Simulation summary

K2AcReN4 (#82)
functional: hybrid DFT (HSE06)
calculated band gap: 2.8 eV

Ni4Pd15Pt (#123)
functional: DFT (r2SCAN)
nearest-neighbour Ni–Pd distance: 2.69 Å
smallest palladium–palladium separation d_min: 2.71 Å
nearest-neighbour Pd–Pt distance: 2.73 Å

Fe3Ge (#225)
functional: r2SCAN with spin–orbit coupling
spin-only saturation magnetization μ₀M_s: 1.77 T
experiment: saturation moment per atom 1.323 μB (saturation magnetisation)

Mg2Cu3Zn (#166)
functional: DFT (r2SCAN)
Mg-site V_zz: -0.02 ×10²¹ V/m²
Cu-site V_zz: -5.00 ×10²¹ V/m²
(V_xx − V_yy)/V_zz at the Cu site: 0.34
magnitude of the Cu quadrupole coupling constant: 26.6 MHz
max. NQR freq. (Cu): 13.6 MHz
Zn-site V_zz: -6.16 ×10²¹ V/m²

VPt2Al4 (R-3m)
functional: DFT (r2SCAN)
V 3d PDOS at E_F (states/eV/V atom): 1.10
Pt 5d PDOS at E_F (states/eV/Pt atom): 0.15
Al 3p PDOS at E_F (states/eV/Al atom): 0.20

RbAuSeS2 (C2/c)
functional: r2SCAN+rVV10
3p orbital population per S atom (occupied states): 4.6
barycentre of the filled part of the S 3p band referenced to the valence band edge E_v: -2.86 eV

Mg3GaAs3 (#62)
functional: DFT (r2SCAN)
formation energy from the elements: -0.6 eV per atom

La2Pd4AuGa3 (#115)
functional: DFT (r2SCAN)
density of electronic states at ε_F: 0.59 per eV per atom

Mg3Al (#139)
functional: DFT (r2SCAN)
average net Bader charge per Mg atom: 1.22 e
average net Bader charge per Al atom: -3.65 e

Sc2VPd9 (P4/mmm)
functional: DFT (r2SCAN)
bulk modulus K: 167 GPa

Ti5Ir6In (#65)
functional: DFT (r2SCAN)
average Bader volume per Ti atom: 8.9 Å^3
average Bader volume per Ir atom: 20.6 Å^3
average Bader volume per In atom: 14.0 Å^3

Rb3CeF6 (#225)
functional: hybrid DFT (HSE06)
calculated direct band gap: 2.76 eV

Ca4Pd3Au (#25)
functional: DFT (r2SCAN)
unscreened Drude ħω_p: 3.73 eV
minimum unscreened ħω_p over polarizations: 3.35 eV
lowest plasmon excitation energy: 8.90 eV
LSPR quality factor −ε′/ε″ (λ = 633 nm): 0.41
solar-weighted absorptance of an optically thick sample: 44 %
luminous transmittance T_lum for a 10 nm thin film: 37 %

La2Ni3RuGe4 (#115)
functional: DFT (r2SCAN)
5d orbital population per La atom (occupied states): 2.2
mean energy of the filled lanthanum 5d states measured from the Fermi level: -2.91 eV
4f orbital population per La atom (occupied states): 0.2
mean energy of the filled lanthanum 4f states measured from the Fermi level: -1.92 eV
3d orbital population per Ni atom (occupied states): 8.8
mean energy of the filled nickel 3d states measured from the Fermi level: -2.10 eV

Hf3Ni2RhAl3 (P-62m)
functional: DFT (r2SCAN)
calculated band gap: 0.0 eV

Ca3Au4Al7 (C2/m)
functional: DFT (r2SCAN)
average Bader volume per Ca atom: 13.4 Å^3
average Bader volume per Au atom: 35.3 Å^3
average Bader volume per Al atom: 13.0 Å^3

Y2Co5Si4 (#69)
functional: DFT (r2SCAN)
density of electronic states at ε_F: 0.53 per eV per atom

C26H20B2Cl2N4O4 (#2)
functional: r2SCAN+rVV10
volume: 10 Å³/atom

CaZnGa (P63/mmc)
functional: DFT (r2SCAN)
(ρλ)_max (worst transport axis): 24.6 ×10⁻¹⁶ Ω m²

Mg5AgGa6 (#71)
functional: DFT (r2SCAN)
Ag-site V_zz: -1.85 ×10²¹ V/m²
(V_xx − V_yy)/V_zz at the Ag site: 0.54

BiMnO3 (bismuth manganite) (#14)
functional: hybrid DFT (HSE06)
calculated direct band gap: 1.67 eV
bandgap calculated with spin–orbit coupling (SOC): 1.64 eV
experiment: BiMnO3 (monoclinic distorted perovskite, C2/c): band gap 0.9 eV (powder, soft X-ray emission and absorption)

C7H7N5O3 (#2)
functional: r2SCAN+rVV10 shifted to the HSE06 gap
principal refractive index at 589 nm (21° from a): 1.58
RI at 589 nm (vibration direction 12° from b): 1.98
refractive index (589 nm, 13° from c): 2.03

Sc4Mo2C3S3 (C2/c)
functional: DFT (r2SCAN)
plasma energy ħω_p: 1.01 eV
square root of the mean-square Fermi velocity: 2.58 ×10⁵ m/s
ρλ: 131 ×10⁻¹⁶ Ω m²
ω_p,min: 0.55 eV
plasma frequency along the direction where it is highest: 1.39 eV
ρ_0λ along the best axis: 74.6 ×10⁻¹⁶ Ω m²

TlCaTmBr6 (P-31c)
functional: r2SCAN+rVV10
volume: 35 Å³/atom